Computed values

| compound | symmetry | system | theory | remark | result | experimental value |
|---|---|---|---|---|---|---|
| HfTaFe4 | P63mc, #186 | - | PET-OMat-S (machine-learned potential) | - | bulk modulus 110 GPa | - |
| lithium calcium germanate (Li2CaGeO4) | I-42m, #121 | - | r2SCAN+rVV10 | - | volume 10.8 Å³/atom | volume 10.89 Å³/atom (diffraction) |
| MoSSe | P-6m2 | - | GFN1-xTB (tight binding) | doubtful: it relaxed to a cell whose proportions differ from the given one's by over 8% | mean electron effective mass 0.80 m_e | - |
| ordered W0.75Mo0.25Se2 | Pmm2, #25 | +3% (010) biaxial strain | HSE06@PBE | - | calculated band gap 1.13 eV | - |
| NiFe | R-3m, #166 | +1.5% biaxial strain in (0001), no Poisson relaxation | PET-OMat-S (machine-learned potential) | - | energy relative to the unstrained cell 5.738 meV/atom; mean in-plane stress, positive in tension 5.348 GPa | - |
| Ba4BiSb | I4mm, #107 | -1% (001) biaxial strain | AM05 | - | energy relative to the unstrained cell 1.395 meV/atom; mean in-plane stress, positive in tension -0.493 GPa | - |
| ZrGeSb | P4/nmm, #129 | +3% shear deformation between [100] and [001] | PBEsol | - | density of states within about 0.2 eV of the Fermi level 0.346 states/eV per atom; energy relative to the unstrained cell 4.741 meV/atom; shear stress 2.528 GPa | - |
| TiO2-II | Pbcn | -0.5% uniaxial strain along [001] | rigid-ion Morse (force field) | - | lowest optical phonon at the zone centre (negative if imaginary) 220.8 cm⁻¹ | - |
| ordered GaSb0.25As0.75 | P-43m, #215 | - | PBE+D3(BJ) | doubtful | shear modulus (Hill average) 36.10 GPa; Young's modulus (Hill average) 90.41 GPa; elastic constant C11 94.35 GPa; elastic constant C12 44.01 GPa; elastic constant C44 45.98 GPa; Poisson's ratio (Hill average) 0.252 | - |
| HfTa2WC4 | R3m | -3% biaxial strain in the (0001) plane | r2SCAN | - | lattice constant a 3.068 Å; lattice constant c 63.43 Å; density 14.88 g/cm³; mean distance to the nearest neighbour 2.197 Å; shortest distance from C to its first shell of neighbours 2.167 Å; longest distance from C to its first shell of neighbours 2.253 Å | - |
| MnFePtNi5 | Immm, #71 | under uniaxial strain of +2% in the [001] direction | PBEsol | - | density of states within about 0.2 eV of the Fermi level 0.792 states/eV per atom; spin polarisation near the Fermi level -32.84 %; largest spin moment on one atom 3.247 μB; energy relative to the unstrained cell 2.573 meV/atom; uniaxial stress, positive in tension 3.833 GPa | - |
| monoclinic InSe | C2/m | +2.4% biaxial strain in the (001) plane | PBE+D3(BJ) | - | volume 25.9 Å³/atom | - |